First-principles data

When Ta(SeO3)F3 (P3) is calculated with vdW-DF-cx, the volume is 14.7 Å³ per atom.

When Cs3 Ir1 K1 Si22 (P4$_2$/mmc) is calculated with DFT-r2SCAN, the volume is 21.0 Å³ per atom.

When Ba4 Sb2 Te1 (I$\bar{4}$2d) is calculated with r²SCANh, the volume is 41.6 Å³ per atom.

We ran DFT-r2SCAN on Li3Ca3Y3Mg17Zn3H (R3m) (no spin) and found that its volume is 22.8 Å³ per atom.

We ran DFT-r2SCAN on ordered Ga$_{0.5}$Al$_{0.5}$O (R$\bar{3}$m) and found that its volume is 10.3 Å³ per atom.

We ran DFT-PBEsol on ordered Hf$_{0.75}$Zr$_{0.25}$C (Pm$\bar{3}$m) and found that its volume is 12.3 Å³ per atom.

When Cs3 Nb9 Sb7 (P$\bar{6}$m2) is calculated with r²SCAN+rVV10, the volume is 27.9 Å³ per atom.

When B4 Si1 Ti3 (P$\bar{6}$m2) is calculated with DFT-r2SCAN, the volume is 10.2 Å³ per atom.

When Al5 Ru8 Ta3 (Pm$\bar{3}$m) is calculated with DFT-r2SCAN, the volume is 14.2 Å³ per atom.

We ran r²SCAN+rVV10 on Al1 B1 N1 P1 (R3m) and found that its volume is 11.4 Å³ per atom.

We ran DFT-r2SCAN on LaGdUO6 (P-3m1) and found that its volume is 13.8 Å³ per atom.

We ran DFT-r2SCAN on Cs1 O5 Pd1 Rb1 Te1 (P2$_1$/m) and found that its volume is 16.9 Å³ per atom.

We ran DFT-r2SCAN on Sn1 Ta2 W9 (I4/mmm) and found that its volume is 17.0 Å³ per atom.

We ran r²SCANh on B6 N6 Zn1 (P$\bar{6}$2m) and found that its volume is 11.4 Å³ per atom.

When N4 Th1 Y3 (Pm$\bar{3}$m) is calculated with DFT-r2SCAN, the volume is 15.4 Å³ per atom.

When F4 La2 Li1 O8 Ta2 Y1 (P2/c) is calculated with DFT-r2SCAN, the volume is 13.2 Å³ per atom.

When Hf1 Lu1 O6 Ta1 (Pc) is calculated with DFT-HSE06, the volume is 11.9 Å³ per atom.

We ran DFT-r2SCAN on O4 Pd1 Zr1 (P2/c) and found that its volume is 11.6 Å³ per atom.

When Ni3Co5Te16 (P2/m) is calculated with DFT-r2SCAN, the volume is 22.7 Å³ per atom.

As measured, TiTe2 (P-3m1) has a volume of 26.76 Å³/atom (diffraction). When TiTe$_2$ (titanium ditelluride) (P$\bar{3}$c1) is calculated with r²SCAN+rVV10, the volume is 29.0 Å³ per atom.

We ran DFT-r2SCAN on Co4 Ni16 Os1 Pt19 (I4) and found that its volume is 13.2 Å³ per atom.

When Cl2 Cs2 Pd1 Rb2 Te2 (Cmmm) is calculated with r²SCAN+rVV10, the volume is 34.3 Å³ per atom.

We ran r²SCAN+D4 on Ir4 Li3 Te12 Zr2 (P2/m) and found that its volume is 24.2 Å³ per atom.

We ran r²SCAN+U+rVV10 on Rb2Mo3O10 (Pnma) and found that its volume is 15.2 Å³ per atom.